Crystal & Symmetry & Case & observed & Theory & Remark & Result \\
\hline
TiSiC$_{2}$ & Pmm2 & - & - & r2SCAN meta-GGA & - & ρ 3.676 g/cc; mean nearest-neighbor separation 1.786 Å; a 2.579 Å; b-axis lattice constant 2.986 Å; c 5.866 Å; mean bond length between the Ti site and its 2 nearest neighbours 2.143 Å \\
SnV$_{2}$BaO$_{6}$ & P4/mmm & - & - & TASK & - & computed band gap 0.00 eV \\
GaV$_{2}$S$_{4}$ & I4$_{1}$/amd & - & - & PET-OMat-S (machine-learned potential) & - & cell volume per atom 18.6 Å³/atom \\
CoV$_{4}$Nb & F$\bar{4}$3m & - & - & GAM & doubtful & cell volume per atom 14.4 Å³/atom \\
Ga$_{4}$Mn & Im$\bar{3}$m & +4.5% shear strain between [110] and [001] & unstrained Ga4Mn (Im-3m): band gap = 0 eV (a metal, no gap) & DFT-LDA & not the ground state & computed band gap 0.00 eV \\
AgCoLa$_{2}$Mg & P4/mmm & - & - & HSE06 hybrid DFT & - & computed band gap 0.00 eV \\
PtPd5As & P4/mmm & - & - & DFT (PBEsol) & - & cell volume per atom 15.3 Å³/atom \\
ZnFe$_{2}$CrN & P4/mmm & - & - & r2SCAN meta-GGA & - & net magnetization 1.16 Bohr magnetons per atom \\
RuPt3Ni4Ge4 & P3m1 & - & - & r2SCAN meta-GGA & doubtful: it relaxed to a cell whose proportions differ from the given one's by over 8% & DOS within ~0.4 eV of E$_{F}$ 0.510 states/eV per atom \\
Sn$_{2}$HfSSe$_{5}$ & P3m1 & - & - & DFT-LDA & - & electron band mass 0.39 m0 \\
Ti5Pt4Al & P4/mmm & - & - & WC & - & DOS within ~0.2 eV of E$_{F}$ 1.144 states/eV per atom \\
InNb$_{3}$N & Cmcm & - & - & r2SCAN meta-GGA & - & ρ 8.444 g/cc; mean nearest-neighbor separation 2.298 Å; a 3.178 Å; b-axis lattice constant 11.43 Å; c 8.826 Å; mean bond length between the In site and its 8 nearest neighbours 2.920 Å \\